At the the Hubbard-I limit (on PBEsol, with multiplets scaled to measurement) level, TlYbZnCl$_{7}$ (P$\bar{1}$, no. 2) shows a f ion's valence in the Hubbard-I limit of 3 and an energy to bring an electron from the filled bands into the f shell, in the Hubbard-I limit of 2.5 eV.